We ran r2SCAN on Ba2Pt6ZnB [R-3m] and found that its volume is 19 Å³/atom. When triclinic Tl$_{2}$MnGaO$_{6}$ [P1] is calculated with r2SCAN, the volume is 12 Å³/atom. When monoclinic TlLa$_{2}$ScO$_{6}$ [P2$_{1}$/c] is calculated with r2SCAN, the volume is 14 Å³/atom. We ran r2SCAN on tetragonal Co$_{3}$CrN$_{4}$ [I$\bar{4}$2m] and found that its volume is 10 Å³/atom. We ran r2SCAN+U on orthorhombic BaSr$_{7}$Co$_{2}$Fe$_{6}$O$_{24}$ [Amm2] and found that its volume is 11 Å³/atom. We ran r2SCAN on rhombohedral MgAl$_{2}$O$_{4}$ [R3m] and found that its volume is 9 Å³/atom. As measured, MgAl2O4 (Fd-3m) has a volume of 9.42 Å³/atom (diffraction). We ran r2SCAN on monoclinic Ce$_{2}$UPu$_{3}$N$_{6}$ [C2/m] and found that its volume is 16 Å³/atom. When rhombohedral PtIrTe$_{3}$ [R$\bar{3}$m] is calculated with r2SCAN+rVV10, the volume is 24 Å³/atom.